DFT results

## BiMg$_2$N [Imma, orthorhombic]
r²SCAN+rVV10 results
formation energy: -0.49 eV per atom

## N$_4$SiTi$_6$ [Cmcm, orthorhombic]
DFT-r2SCAN results
formation energy: -1.62 eV per atom

## Cu3Au-type Cu$_3$Pt
DFT-r2SCAN results
formation energy: -0.16 eV per atom
measured: formation enthalpy -43.19 kJ/mol (powder, direct synthesis calorimetry)

## MgCr2S4 [Fd-3m]
r²SCAN+rVV10 results
formation energy: -1.26 eV per atom

## In$_5$Pt$_{11}$ [P2/m, monoclinic]
DFT-r2SCAN results
formation energy: -0.48 eV per atom

## LaPPd [P6$_3$/mmc, hexagonal]
DFT-r2SCAN results
formation energy: -1.44 eV per atom

## Ba$_2$CdTe$_3$ [Pnma, orthorhombic]
r²SCAN+rVV10 results
formation energy: -1.59 eV per atom

## KNbO$_6$W [Ima2, orthorhombic]
r²SCAN+rVV10 results
formation energy: -2.62 eV per atom

## wurtz-stannite Cu$_2$MgS$_4$Si
DFT-r2SCAN results
formation energy: -0.85 eV per atom

## AsIZn$_2$ [I-42d, tetragonal]
DFT-r2SCAN results
formation energy: -0.41 eV per atom

## AsCoGe [P2$_1$/c, monoclinic]
DFT-r2SCAN results
formation energy: -0.11 eV per atom

## Al$_3$Mn$_2$Si$_2$ [Cm, monoclinic]
DFT-r2SCAN results
formation energy: -0.14 eV per atom